## V₂B₃ (vanadium boride) in Cmcm, uniaxial [100] strain of +3%
PBEsol results
lowest ω_opt(Γ) (< 0 if imaginary): 186.1 cm⁻¹

## Zr3MoPd2Si3 in Amm2
HSE06 results
calculated VBM–CBM gap: 0.00 eV

## AgZnVS2O2 in C2
r2SCAN results
effective mass of electrons: 1.30 m_e

## YInGe2O7 in C2, -1% biaxial strain in the (001) plane
HSE06+BSE results
index of refraction at 589 nm (excitons included): 1.945

## Y₃AlHf₂N₄ (yttrium aluminum hafnium nitride) in Cm
BEEF-vdW results
near-Fermi-level density of states (DOS, window half-width ≈ 0.4 eV): 0.443 states/eV per atom
alloy formation enthalpy from the R3̄m parent compounds Al₂HfN₂ and Y₂HfN₂: 14.72 meV atom⁻¹

## K₃Ta₂BiO₉ (potassium tantalum bismuth oxide) in P3̄m1
mBJ results
calculated min. direct gap: 2.888 eV

## ZrRuS in F-43m
RPA@r2SCAN results
formation energy: -0.66 eV atom⁻¹

## Mg₂MnI₆ (magnesium manganese iodide) in C2/m
r2SCAN+rVV10 results
remark: without LO-TO splitting
highest Γ-point phonon frequency: 250 cm⁻¹

## BaSr₅S₂Se₄ in Cm
PBEsol results
formation energy: -2.11 eV atom⁻¹

## GaAlN2 in Cm
r2SCANh results
calculated VBM–CBM gap: 4.19 eV

## TiNb₅Al₂C₄ (titanium niobium aluminum carbide) in P3m1
r2SCAN results
volume per atom: 13.4 Å^3/atom

## PtPdGeSi in Pmn21
HSE06 results
near-Fermi-level density of states (DOS, window half-width ≈ 0.2 eV): 0.233 states/eV per atom

## Na₂BaS₂ (sodium barium sulfide) in P3̄m1
WC results
calculated VBM–CBM gap: 2.95 eV

## NbSn₃S₈ (niobium tin sulfide) in P3̄m1
r2SCAN+D3(BJ) results
volume per atom: 22.6 Å^3/atom

## HfSiC₂ in P3m1, uniaxial [0001] strain of -1%
OFR2 results
volume per atom: 13.0 Å^3/atom

## MoZr₂N (molybdenum zirconium nitride) in Immm
PBEsol+DMFT results
largest lasting magnetic moment of any d shell in the paramagnetic regime: 0.163 μB
highest instantaneous on-site magnetic moment of the d electrons: 1.789 μB
quasiparticle mass enhancement factor m*/mb: 1.092

## Ga2B2P3Sb in R3m
PBEsol results
remark: without LO-TO splitting
highest Γ-point phonon frequency: 746 cm⁻¹

## RbKLi2Se2 in P4mm, -1.5% biaxial strain in the (110) plane
r2SCAN+D3(BJ) results
remark: without LO-TO splitting
highest Γ-point phonon frequency: 379 cm⁻¹

## Zr-W-Ag compound ZrWAg in P4/nmm
HISS+SOC results
near-Fermi-level density of states (DOS, window half-width ≈ 0.2 eV): 0.376 states/eV per atom

## wurtzite AlAs in P6₃mc, uniaxial [0001] strain of +2.4%
r2SCAN results
volume per atom: 23.2 Å^3/atom
experiment: unstrained AlAs (F-43m): volume 22.67 Å³/atom (diffraction)

## Sc₃In₂YN₆ (scandium indium yttrium nitride) in Amm2
SevenNet-l3i5 (machine-learned potential) results
remark: without LO-TO splitting
highest Γ-point phonon frequency: 562 cm⁻¹

## ZrRhP in F-43m
r2SCAN results
remark: without LO-TO splitting
highest Γ-point phonon frequency: 255 cm⁻¹

## HfMo2VC4 in I4/mmm, on the lattice of HfNb2VC4
PBEsol results
near-Fermi-level density of states (DOS, window half-width ≈ 0.2 eV): 0.558 states/eV per atom

## SrMg₄O₅ (strontium magnesium oxide) in C2/m
MACE-MPA-0 (machine-learned potential) results
volume per atom: 11.6 Å^3/atom